Simulation summary

Experiment gives unstrained Ga2Se2Te (I41md) a volume of 28.26 Å³/atom (diffraction). Ga2Se2Te (No. 109) ((001) biaxial strain, ε = +1.5%) was studied in r2SCAN, where its volume per atom equals 29.8 A^3/atom.
Experiment gives CO2 (Pa-3) a bulk modulus of 6.1 GPa (I). Within vdW-DF-cx, dry ice (CO2) is found to have a B0 of 11 GPa.
CoVHfSi2 (No. 119) was studied in LDA, where its average DOS within approximately ±0.2 eV of the Fermi level equals 1.196 states/eV per atom and its maximum local spin moment equals 0.000 μ_B.
NiMnBaAs2 (No. 119) (moments aligned ↑↑↓) was studied in PBEsol, where its calculated E_gap equals 0.00 eV.